DFT results

When SrIr4In2Ge4 [I-42m] is calculated with the study of doping limits (r²SCAN, against HSE06's band edges), the p-type doping limit above the valence-band top is -0.41 eV. When BaTa10S4 [P4/mmm] is calculated with r2SCAN meta-GGA, the formation energy is -0.67 eV per atom. When the (0001) face of NiReAsO7 [P-3] is calculated with r²SCAN+U+rVV10, the semilocal ionisation energy is 9.22 eV and the semilocal electron affinity is 5.73 eV. We ran r²SCAN+U on hexagonal cerium orthophosphate and found that its formation energy is -3.34 eV per atom. Experimentally, CePO4 (P21/c) has a formation enthalpy of -1964 kJ/mol (powder, 298 K, oxide melt solution calorimetry).